Calculated properties

According to DFT (LDA), orthorhombic lead iodide (No. 36) has a computed electronic band gap of 1.96 eV. Experiment gives PbI2 (P-3m1) a band gap of 2.5 eV.

According to hybrid DFT (HSE06), cubic magnesium telluride (No. 216) (-3.6% uniaxial strain along [001], other dimensions held) has a computed direct band gap of 3.355 eV. Experimentally, unstrained MgTe (F-43m) has a band gap of 3.6 eV.